We ran vdW-DF on an In-on-Pb substitution in PbCdI4 (lead cadmium iodide) [R-3m] (on 1 of 4 sublattice sites) (remark: doubtful: the moment doesn't fit the electron count, so bands are partly filled on this k-mesh) and found that its calculated max. energy gap near EF is 0.953 eV and its calculated E_gap (HOMO-LUMO) is 0.000 eV. We ran SevenNet-l3i5 (machine-learned potential) on Co2NiSi6 (cobalt nickel silicide) [Immm] and found that its ΔHf is -0.47 eV atom⁻¹. We ran PBE on La4HfTi3O14 (lanthanum hafnium titanium oxide) [R-3m] and found that its CBM effective mass is 1.02 m₀. We ran RPBE on CoCu2 intermetallic [I4/mmm] (remark: doubtful: it includes the strain energy of another functional's geometry) and found that its ΔHf is 0.13 eV atom⁻¹. When Bi substituting for Lu in NaLuS2 [R-3m] (1 in 7) is calculated with HSE06@PBE, the calculated max. energy gap near EF is 3.387 eV and the calculated E_gap (HOMO-LUMO) is 3.387 eV. When the (11-20) surface of Ti [P6/mmm] (4.5 Å film) is calculated with PBE (remark: doubtful: it includes the strain energy of another functional's geometry), the surface energy per unit area is 1.95 J/m². In the lab, Ti (P63/mmc) shows a mean surface energy of 1.7 J/m². When the (010) face of VW2Si6 (vanadium tungsten silicide) [C2/m] (9.0 Å thick layer) is calculated with PBEsol, the average DOS within approximately ±0.2 eV of the Fermi level is 0.646 states/eV per atom. When CoFe intermetallic [Pm-3m] is calculated with LDA, the lattice parameter along the a axis is 2.763 Å, the ρ is 9.038 g/cc, the nearest-neighbor distance averaged over all atoms is 2.393 Å and the smallest interatomic separation is 2.393 Å. Experimentally, it has a = 2.856 Å and a density of 8.2 g/cm³ (wairauite). When InGa2Al2As5 (indium gallium aluminum arsenide) [R3m] is calculated with LDA, the lattice parameter along the a axis is 4.036 Å, the c lattice constant is 49.55 Å, the ρ is 4.866 g/cc, the nearest-neighbor distance averaged over all atoms is 2.450 Å and the smallest interatomic separation is 2.417 Å. We ran r2SCAN on Ta substituting for Te in Na2Cu2TeO6 [C2/m] (1 in 4) (remark: doubtful: it includes the strain energy of another functional's geometry) and found that its substitutional energy is -5.36 eV. We ran PBE on the (11-20) face of Mg [R-3m] (9.6 Å thick layer) and found that its surface energy per unit area is 0.74 J/m². When Mg (P63/mmc) is measured, the mean surface energy is 0.79 J/m². We ran LDA on the (11-20) surface of ScCu2InO4 [P-3m1] (6.4 Å film) and found that its calculated minimum direct band gap is 0.683 eV. We ran HSE06@PBE on a Hg-on-Zn substitution in SnZnTe2 (tin zinc telluride) [R3m] (on 1 of 7 sublattice sites) and found that its calculated max. energy gap near EF is 0.595 eV and its calculated E_gap (HOMO-LUMO) is 0.595 eV. When a neutral As-site vacancy in LiBeAs (lithium beryllium arsenide) [P4/nmm] (48-atom simulation cell) is calculated with LDA, the calculated max. energy gap near EF is 0.961 eV and the calculated E_gap (HOMO-LUMO) is 0.000 eV. When ReCoP (rhenium cobalt phosphide) [Pnma] is calculated with WC (remark: doubtful: it includes the strain energy of another functional's geometry), the ΔHf is -0.41 eV atom⁻¹. We ran PBEsol on the (010) face of GeSc2SeTe3 [Imm2] (14.5 Å thick layer) and found that its VBM depth below vacuum is 4.55 eV. When TiTaO4 [I41md] is calculated with HSE03, the highest spin magnetic moment among all atomic sites is 0.670 μB. We ran PBE+U on Ba substituting for Rb in Rb2NaFeF6 [Fm-3m] (1 in 8) and found that its net spin magnetic moment per cell is 19 μB and its highest spin magnetic moment among all atomic sites is 4.144 μB. When the (110) face of FeCoPt2 intermetallic [Pmmm] (8.7 Å thick layer) is calculated with BLYP (remark: doubtful: it includes the strain energy of another functional's geometry), the surface energy per unit area is 1.27 J/m². When a two-dimensional structure of Sn3Se4S2 [P-1] (1-layer) is calculated with SevenNet-0+D3(BJ) (machine-learned potential), the ΔHf is -0.38 eV atom⁻¹. When PbCdSnSe3 (lead cadmium tin selenide) [Cm] is calculated with PBEsol, the ΔHf is -0.47 eV atom⁻¹. When the (010) face of SnSiO4 [P21/c] (9.1 Å thick layer) is calculated with PBEsol+D3, the VBM depth below vacuum is 7.64 eV. We ran PBE on HfSnO4 (hafnium tin oxide) [P-421m] and found that its lattice parameter along the a axis is 4.852 Å, its c lattice constant is 6.497 Å, its ρ is 7.842 g/cc, its nearest-neighbor distance averaged over all atoms is 2.094 Å and its smallest interatomic separation is 2.088 Å. We ran PBE on the (100) face of β-NaFeO2-type ZnGeN2 (10.9 Å thick layer) (remark: doubtful: it includes the strain energy of another functional's geometry) and found that its surface energy per unit area is 1.77 J/m².